Calculated properties

r2SCAN run on monoclinic Al2GeSiO7 [Cm, No. 8], (010) surface plane, slab thickness = 3.9 Å finished: electron affinity = 4.11 eV
PBE+D3 run on Sn3S2Se4, freestanding sheet (remark: doubtful) finished: electron affinity = 5.24 eV
HSE06 run on TiSn2S3Se3, sheet (remark: doubtful: the step to a band edge, which was taken from another method's bands, may not hold here) finished: electron affinity = 5.57 eV
PBE0@PBE run on tetragonal Na3PSe4 [P-42_1c, No. 114], (100) surface plane, slab thickness = 11.1 Å finished: electron affinity = 3.27 eV
PBEsol run on ordered GeSe0.25S0.75, freestanding sheet finished: electron affinity = 3.37 eV
MS2 run on ScTeCl, Si substituting for Sc in a sheet, under +1% of biaxial strain in its plane, 14.3% Si (remark: doubtful) finished: electron affinity = 3.89 eV
HSE06@PBE run on orthorhombic ordered Sn0.5Si0.5O2 [Cmmm, No. 65], (010) surface plane, slab thickness = 9.8 Å finished: electron affinity = 5.44 eV
PBE0@PBE run on orthorhombic ordered Hf0.5Zr0.5O2 [Pmmn, No. 59], (100) surface plane, slab thickness = 7.1 Å finished: electron affinity = 1.24 eV
rev-vdW-DF2 run on alpha-LiSiNO, (100) surface plane, slab thickness = 5.2 Å finished: electron affinity = 2.66 eV
PBE+D3(BJ) run on Sb2Te3 [R-3m], sheet, 2 layers finished: electron affinity = 4.24 eV
r2SCAN+D3(BJ)-ATM run on tetragonal Sc3Y2N5 [I4/mmm, No. 139], (110) surface plane, slab thickness = 9.4 Å finished: electron affinity = 2.85 eV
HSE03 run on GeSiO4 [P2/c], (001) surface, 4.7 Å film finished: electron affinity = 3.87 eV
rVV10 run on orthorhombic Sb2Se3 [Pnma, No. 62], freestanding sheet, 1 ML finished: electron affinity = 4.65 eV [lab value: Sb2Se3 (Pnma): electron affinity 4.15 eV]
optB88-vdW run on β-Ga2O3 [C2/m, No. 12], (100) surface plane, slab thickness = 17.9 Å finished: electron affinity = 5.11 eV [lab value: electron affinity 4 eV (single crystal, (100) face, photoemission spectroscopy)]
PBEsol+D3 run on trigonal ordered AlSe0.5S0.5 [P-3m1, No. 164], freestanding sheet, 3 layers thick (remark: doubtful) finished: electron affinity = 4.27 eV
HSEsol run on Al2PAs [R3m], (11-20) surface, 6.0 Å film finished: electron affinity = 4.99 eV
HSE06 run on orthorhombic CsPbBr3 [Pnma], (010) surface, 9.1 Å film finished: electron affinity = 2.42 eV
PBE+D3(BJ) run on BeZnO2 [I-42d], (110) surface, 9.0 Å film finished: electron affinity = 3.54 eV
PBE+D3 run on Sb2S3, sheet, under -0.5% of biaxial strain in its plane finished: electron affinity = 4.75 eV
PBEsol run on ferroelectric LiNbO3 [R3c, No. 161], (11-20) surface plane, slab thickness = 10.3 Å finished: electron affinity = 3.87 eV [lab value: LiNbO3 (R3c): electron affinity 1.5 eV]
HSE06 run on monoclinic TaVO5 [P2_1/m, No. 11], (010) surface plane, slab thickness = 7.4 Å finished: electron affinity = 4.59 eV
r2SCAN+D3(BJ) run on trigonal ordered GaTe0.5Se0.5 [P3m1, No. 156], freestanding sheet, 3 layers thick (remark: doubtful) finished: electron affinity = 4.24 eV
HSE06@PBE run on ZrO2 [Pca21], (100) surface, 13.3 Å film finished: electron affinity = 2.94 eV [lab value: ZrO2 (phase not stated): electron affinity 2.5 eV]
PBE run on trigonal Pb2SnS2Te [P3m1, No. 156], (11-20) surface plane, slab thickness = 4.3 Å finished: electron affinity = 3.28 eV